Simulation summary

cesium calcium cadmium iodide Cs2CaCdI6 (P-3m1), (10-10) face, 7.1 Å thin film | HSE | ionization potential 6.1 eV
manganese boride Mn3B4 (Immm), (100) face, 4.4 Å thin film | HSE03 (remark: doubtful) | work function 4.2 eV
sodium chromium selenide NaCrSe2 (R3m), (11-20) face, 7.4 Å thin film | r²SCAN | largest spin moment on one atom 3.146 μB
yttrium bismuth selenide Y6BiSe5 (C2/m), (010) face, 6.1 Å thin film | r²SCAN | surface energy 0.9 J/m²
silver cadmium gallium sulfide AgCd2GaS4 (Pmn21), Cu dopant on a Cd site, on 1 of 8 sublattice sites | SOGGA (remark: doubtful) | net spin moment of the cell 0.162 μB | largest spin moment on one atom 0.042 μB
Nb2IrRh (P4/mmm), Ni substituting for Rh, 12.5% Ni | HSE | density of states within about 0.4 eV of the Fermi level 0.653 states/eV per atom
Mg10LaPd2 (Fmmm), Ca substituting for La, 1 in 4 | r²SCAN | lattice constant a 5.739 Å | lattice constant b 13.75 Å | lattice constant c 14.43 Å | mean distance from the doped site to its 20 nearest neighbours 3.660 Å | change in volume per atom -0.076 %
BiIn2Hg4Sr2Sb (Cm) | DFT-LDA | density of states within about 0.4 eV of the Fermi level 0.311 states/eV per atom
PuIr2 (Fd-3m), Hf substituting for Pu, 1 in 8 | PET-OMat-S (machine-learned potential) | substitution energy 0.7 eV
Hf-Rh-Pd-Sn compound HfRhPdSn (F-43m), neutral Sn-on-Rh antisite, 32 atoms per supercell, pure elements as reference | HSE (remark: doubtful: it includes the strain energy of another functional's geometry) | defect formation energy 3.1 eV
Ti-Mo compound Ti4Mo3 (C2/m), (001) face, 10.4 Å thin film | r²SCAN | work function 3.8 eV
Y-Pd-Au-Ga compound Y2PdAu3Ga4 (P-4m2), neutral Au vacancy (5-fold site), 30-site supercell | GGA-PBEsol | density of states within about 0.4 eV of the Fermi level 0.509 states/eV per atom
strontium manganese rhenium silicide Sr2MnReSi2 (P-4m2) | r2SCAN+rVV10 | volume 25 Å³ per atom
V8Mo (I4/mmm) | GGA-PBEsol | bulk modulus 206 GPa
InGa6P3NSb3 (Cm) | PET-OMat-S (machine-learned potential) | shear modulus (Hill average) 33.21 GPa | Young's modulus (Hill average) 83.49 GPa | highest zone-centre vibration of the computed cell 506.9 cm⁻¹ | Poisson's ratio (Hill average) 0.257 | longitudinal speed of sound in a polycrystal 4.461 km/s | transverse speed of sound in a polycrystal 2.551 km/s
KIrS2 (R-3m) | MACE-MPA-0 (machine-learned potential) | elastic constant C44 26.31 GPa | Poisson's ratio (Hill average) 0.271 | longitudinal speed of sound in a polycrystal 4.386 km/s | transverse speed of sound in a polycrystal 2.457 km/s | elastic Debye temperature 296.2 K
Cu-Ni-Al compound Cu3NiAl6 (Amm2) | HISS | density of states within about 0.4 eV of the Fermi level 0.301 states/eV per atom
InAl3As3Sb (Cm) | HSE | lattice constant a 13.78 Å | lattice constant b 4.176 Å | lattice constant c 7.248 Å | density 4.385 g/cm³ | mean distance to the nearest neighbour 2.503 Å | β of the conventional cell 100.0 °
Ti-W compound TiW3 (R-3m), (0001) face, 4.6 Å thin film | WC | density of states within about 0.2 eV of the Fermi level 1.403 states/eV per atom
In2Ga2Al3Sb7 (P1), Te substituting for Sb (site 3 of 7), 1 in 14 | PET-OMAD-S (machine-learned potential) | substitution energy -0.3 eV
Sr-Ca-Ga compound SrCa2Ga (P4/mmm), (110) face, 7.9 Å thin film | OFR2 | density of states within about 0.2 eV of the Fermi level 0.964 states/eV per atom
CeCuOTe (P4/nmm), (100) surface, 8.1 Å film | PBEsol+SOC | net moment 0.2 μB per atom
Sr-Bi compound Sr5Bi3 (P63/mcm), Eu dopant on a Sr site (14-fold site), on 1 of 20 sublattice sites | HSE (remark: doubtful) | net spin moment of the cell 7 μB
potassium gold bromide K2AuBr4 (P4/mmm) | PET-OMAD-S (machine-learned potential) | energy of formation -1.2 eV per atom
Co-Pd compound CoPd (P3m1) | BEEF-vdW | largest spin moment on one atom 1.983 μB [experiment: CoPd (alloy, Fm-3m): ordered moment = 2 μB (for Co, neutron diffuse scattering)]
Fe-Pt-Ni compound Fe4Pt4Ni5 (P-1) | r²SCAN | density of states within about 0.4 eV of the Fermi level 0.622 states/eV per atom | spin polarisation near the Fermi level -57.52 % | largest spin moment on one atom 3.219 μB
L12 Ni3Sn (Pm-3m), Hf substituting for Sn, 1 in 8 | r²SCAN | lattice constant a 3.688 Å | mean distance from the doped site to its 12 nearest neighbours 2.606 Å | change in volume per atom 0.010 %
Y-Ir-Zn compound Y8IrZn2 (P-1) | r²SCAN | density of states within about 0.4 eV of the Fermi level 0.770 states/eV per atom
Na4LiI5 (Immm), (100) surface, 6.7 Å film | HSE | calculated smallest direct gap 3.927 eV
potassium gold selenide KAuSe (Cmcm), (010) face, 12.2 Å thin film | optPBE-vdW | electron affinity 2.7 eV
B11 CuTi, Fe dopant on a Cu site, on 1 of 16 sublattice sites | GGA-PBEsol | density of states within about 0.4 eV of the Fermi level 0.690 states/eV per atom | spin polarisation near the Fermi level -3.09 % | net spin moment of the cell 0.403 μB | largest spin moment on one atom 0.482 μB
Sb2SeTe2 (P2/m), 2D slab, 3 ML | PET-OMAD-S+D3(BJ) (machine-learned potential) | cleavage energy 0.8 J/m²